According to DFT-LDA, Hg4Te3Se (space group P-43m) has a bulk modulus of 49 GPa.
According to DFT-LDA, tetragonal Fe₄RhCo₃ (space group P4/mmm) (-1.2% biaxial strain in the (001) plane) has a magnetic moment of 2.12 μB per atom.
According to DFT-LDA, a 2D sheet of SnSSe (+2.25% uniaxial strain in its plane, at right angles to a shortest lattice vector) has an ionization energy of 6.33 eV.
At the DFT-LDA level, tetragonal ordered Ta₀.₅Nb₀.₅Co₃ (space group P4/mmm) (+2.4% biaxial strain in the (100) plane) shows a volume of 11.5 Å³ per atom.
At the SevenNet-l3i5 (machine-learned potential) level, orthorhombic InCuO (space group Cmme) (at 10 GPa) shows a volume of 13.6 Å³ per atom.
At the rSCAN level, 4H-Ge (space group P6₃/mmc) (-3% biaxial strain in the (0001) plane) shows a computed smallest direct gap of 0.433 eV.
At the r2SCAN meta-GGA level, high quartz (SiO₂) shows a lattice constant a of 5.062 Å, a lattice constant c of 5.544 Å, a density of 2.433 g/cm³ and a mean distance to the nearest neighbour of 1.609 Å. In the lab, it shows a = 4.99, c = 5.45 Å (β-quartz, high-temperature form) and a density of 2.533 g/cm³ (high quartz (hexagonal, called α in source), high-temperature form).
According to DFT-LDA, BaCaHf2O6 (space group P4/mmm) (at 5 GPa) has an electron effective mass of 0.45 electron masses.
At the DFT-LDA level, trigonal ordered Cd₀.₅Hg₀.₅Te (space group P3m1) (P3m1 order with 12% unlike pairs) (remark: doubtful: it includes the strain energy of another functional's geometry) shows a formation energy of -0.21 eV per atom.
According to revTPSS, rhombohedral InGa₂Sb₃ (space group R3) (remark: doubtful: it includes the strain energy of another functional's geometry) has a formation energy of -0.05 eV per atom.
At the DFT (PBE) level, trigonal NiZnInP (space group P3m1) shows a lowest optical phonon at the zone centre (negative if imaginary) of 43.69 cm⁻¹.
At the DFT (PBEsol) level, Li8SrCdB4O12 (space group P2/m) (remark: doubtful: it includes the strain energy of another functional's geometry) shows a formation energy of -2.29 eV per atom.
According to rev-vdW-DF2, trigonal Ge₂Ga₂O₅ (space group P3̄m1) has an electron effective mass of 0.97 electron masses.
At the PET-OMAD-S+D3(BJ) (machine-learned potential) level, hexagonal ordered GaTe₀.₅Se₀.₅ (space group P6̄m2) shows a volume of 25.4 Å³ per atom.
At the DFT (PBE) level, L12 Pd₃Fe (+1.2% biaxial strain in the (001) plane) shows a magnetic moment of 1.07 μB per atom. When unstrained Pd3Fe (Pm-3m) is measured, the saturation moment per atom is 1.147 μB (experimental moment per unit cell).
At the DFT (PBEsol) level, tetragonal ordered Sc₀.₇₅Al₀.₂₅N (space group I4/mmm) (+1% biaxial strain in the (001) plane, other dimensions held) (remark: without LO-TO splitting) shows a highest zone-center phonon of 597 cm⁻¹.
At the DFT (PBEsol) level, cubic perovskite RbZnF₃ (space group Pm3̄m) shows a volume of 13.8 Å³ per atom. Experimentally, RbZnF3 (P63/mmc) has a volume of 14.50 Å³/atom (diffraction).
According to GFN1-xTB (tight binding), monoclinic GaB₃P₄ (space group Cm) has a volume of 14.5 Å³ per atom.
According to mBJ, trigonal AlBN₂ (space group P3m1) (at 8 GPa) has a hole mass (harmonic mean over directions) of 0.901 m_e.
According to DFT (PBE), tetragonal WO₂ (space group P4₂/mnm) (on the lattice of SnO2) has a mean distance to the nearest neighbour of 2.029 Å and a mean distance from the W site to its 6 nearest neighbours of 2.097 Å.
According to DFT (PBE), a 2D sheet of HfSSe has a computed band gap of 0.87 eV.
According to DFT (PBE), cubic perovskite CaRuO₃ (remark: not the ground state) has a density of 5.207 g/cm³, a mean distance to the nearest neighbour of 2.123 Å, a lattice constant a of 3.922 Å and a mean distance from the Ca site to its 12 nearest neighbours of 2.773 Å.
According to r2SCAN meta-GGA, orthorhombic HfTaN₂ (space group Amm2) has a computed band gap of 0.00 eV.
At the B3LYP level, orthorhombic Al₃PAs₂ (space group Imm2) (at 6 GPa) shows a computed smallest direct gap of 2.980 eV.